Simulation summary

## MgZn2-type HfAl2, +3% biaxial strain in the (0001) plane
PBEsol results
remark: doubtful: the average over energy may be far from the value at the Fermi level itself, and can even change the other way
density of states N(E) averaged over approximately E_F ± 0.4 eV: 0.414 states/eV per atom

## GeSiO4 in Cmmm
PBE results
calculated bandgap energy: 2.70 eV

## HfSiC2 in P6_3mc
PBE results
incompressibility: 162 GPa

## Ta3VO10 in Amm2
PET-OMat-S (machine-learned potential) results
V/N: 16.9 A^3/atom

## silver subfluoride (Ag2F)
SevenNet-0 (machine-learned potential) results
G_VRH: 18.67 GPa
isotropic Young's modulus in the Voigt–Reuss–Hill (VRH) scheme: 52.33 GPa
elastic stiffness c11: 103.0 GPa
elastic stiffness c12: 67.58 GPa
elastic stiffness c13: 80.22 GPa
elastic stiffness c33: 168.9 GPa

## Mg2HgZnO4 in P4mm, P4mm order with 57% unlike pairs
PBEsol results
remark: doubtful
density of states N(E) averaged over approximately E_F ± 0.4 eV: 0.054 states/eV per atom

## B1 InN, +1.6% uniaxial strain along [001], other dimensions held
GFN1-xTB (tight binding) results
ΔE vs. the undeformed cell: 3.497 meV/atom
σ (uniaxial, tension positive): 4.279 GPa

## ordered HgS0.2Te0.8 in R3m, on the lattice of Cd5STe4
PBE results
remark: doubtful
density of states N(E) averaged over approximately E_F ± 0.2 eV: 0.056 states/eV per atom

## MoAl2 in I4/mmm
SevenNet-0 (machine-learned potential) results
lowest optical phonon frequency at Γ (imaginary shown as negative): 170.3 cm^-1

## w-BN
LDA results
reciprocal of the direction-averaged inverse hole effective mass: 0.700 m0

## 1T-HfS2 in P-3m1, -2% uniaxial strain along [1-100]
PBE+D3(BJ) results
remark: without LO-TO splitting
ω_max(Γ): 338 cm^-1
lab value: unstrained HfS2 (P-3m1): highest zone-centre phonon 336 cm⁻¹ (single crystal, Raman scattering)

## K2Sn2AsSb in P3m1, +1% uniaxial strain along [1-100]
PBE results
ΔE vs. the undeformed cell: 0.401 meV/atom
σ (uniaxial, tension positive): 0.368 GPa

## Sn5Cu3O8 in P4mm
rVV10 results
density ρ: 5.655 g/cc
mean nearest-neighbor separation: 2.109 Å
unit cell dimension a: 3.884 Å
lattice parameter c: 17.76 Å
average distance from the Cu site to its 2 nearest neighbors: 1.998 Å

## In4B3P7 in R3m
PBE+D3(BJ) results
density of states N(E) averaged over approximately E_F ± 0.4 eV: 0.060 states/eV per atom

## HfGeO4 in P-4m2
PBE results
remark: doubtful
reciprocal of the direction-averaged inverse hole effective mass: 1.668 m0

## TiNbRu4IrAl3 in Amm2, -1.5% biaxial strain in the (100) plane
PET-OMAD-S (machine-learned potential) results
ΔE vs. the undeformed cell: 7.307 meV/atom
mean in-plane normal stress in the tension-positive convention: -5.683 GPa